compound, space group, case, method, remark, result, experiment
CuAu2Cl3, "P-3m1, trigonal", -, GGA-PBEsol, -, density 8.590 g/cm^3; average nearest-neighbor distance 2.592 Å; lattice parameter a 3.395 Å; length of lattice vector c 10.92 Å; average Au-site bond length (6 nearest neighbors) 2.800 Å, -
Sb2Te3, "Pnma, orthorhombic", +2% biaxial strain parallel to (100), LDA, doubtful, average electron effective mass 0.10 mₑ, -
ordered Cd0.25Zn0.75S0.875Se0.125, "P3m1, trigonal", -, PET-OMAD-S (machine-learned potential), -, lowest Γ-point phonon frequency excluding acoustic modes (imaginary reported as negative) 25.29 cm^-1, -
Li6SbPTe8, "Amm2, orthorhombic", -, r²SCAN, -, computed band gap 0.00 eV, -
W3MoO12, I4mm, at 2 GPa, r²SCAN, doubtful, average electron effective mass 0.27 mₑ, -
Sn3Ag2Au, "Cmmm, orthorhombic", -, LDA, -, N(E) within ~0.2 eV of EF 0.378 states/eV per atom, -
Co2SiGe, Pmc21, +0.8% uniaxial strain along [100], GGA-PBE, -, N(E) within ~0.2 eV of EF 0.701 states/eV per atom; ΔE vs. the undeformed cell 0.205 meV/atom; uniaxial stress (tension positive) 0.746 GPa, -
trigonal Te, P3221, +0.8% uniaxial strain along [11-20], GGA-PBEsol, -, lattice parameter a 4.299 Å; length of lattice vector c 5.937 Å; density 6.657 g/cm^3; average nearest-neighbor distance 2.902 Å; shortest Te–neighbor distance in the first coordination shell 2.902 Å; longest Te–X distance (X = first-shell neighbor) 2.904 Å, "unstrained Te (A8, P3121): a = 4.45 Å (293 K), density = 6.23 g/cm³ (X-ray)"
Ni8Tb3B6, "Fmmm, orthorhombic", -, GGA-PBE, -, mean atomic volume 11.2 Å³ per atom, -
Ti5HfC3N3, "Cm, monoclinic", +3.6% biaxial strain parallel to (100), GGA-PBEsol, -, "N(E) within ~0.4 eV of EF 0.317 states/eV per atom; ΔE vs. the undeformed cell 46.57 meV/atom; average in-plane normal stress (+ tensile, − compressive) 18.93 GPa", -
AlN, "P63/mmc, hexagonal", initialized in the NiAs-type phase, PW91, -, mean atomic volume 8.6 Å³ per atom, AlN (P63mc): volume = 10.43 Å³/atom (diffraction)
Ba2SiNbS6, "P-3m1, trigonal", -, MACE-MPA-0 (machine-learned potential), -, mean atomic volume 23.4 Å³ per atom, -
HfTiN2, P4/mmm, -, GGA-PBE, -, incompressibility 269 GPa, -
scheelite-type ReAgO4, -, +2.4% biaxial strain parallel to (100), PET-OMAD-S (machine-learned potential), -, "ΔE vs. the undeformed cell 2.939 meV/atom; average in-plane normal stress (+ tensile, − compressive) 1.368 GPa", -
AgInRbKCl6, "F-43m, cubic", -, PBEsol+D3, doubtful: it includes the strain energy of another functional's geometry, heat of formation -1.62 eV atom⁻¹, -
Fe9Co7, Pm-3m, -, GGA-PBE, -, net magnetization 2.30 μB per atom, -
Bi2SbGaTe6, "Cm, monoclinic", +0.75% biaxial strain parallel to (100), rev-vdW-DF2, doubtful, N(E) within ~0.2 eV of EF 0.149 states/eV per atom, -
Zn2CdO3, "Imm2, orthorhombic", -, HSE06@PBE, -, computed lowest direct bandgap 1.743 eV, -
ordered Sn0.5Si0.5O2, "I41md, tetragonal", +1% strain applied along the [001] axis, PBE0, -, computed band gap 4.56 eV, -
Al3B3N5P, "Amm2, orthorhombic", -, GGA-PBEsol, doubtful: it includes the strain energy of another functional's geometry, heat of formation -0.47 eV atom⁻¹, -
Ca2SrF6, "I4/mmm, tetragonal", -, LDA, -, heat of formation -4.50 eV atom⁻¹, -
PtCoRuSi6, "P-3m1, trigonal", "P-3m1 ordered phase, 0% dissimilar pairs", PET-OMat-S (machine-learned potential), -, mean atomic volume 14.8 Å³ per atom, -
ordered Mg0.5Zn0.5SiO3, "R3, rhombohedral", -3.6% strain applied along the [11-20] axis, PBE+D3(BJ), -, computed band gap 4.73 eV, -
GeBi2Te4, -, isolated sheet, PW91, -, conduction band minimum below the vacuum level 4.18 eV, -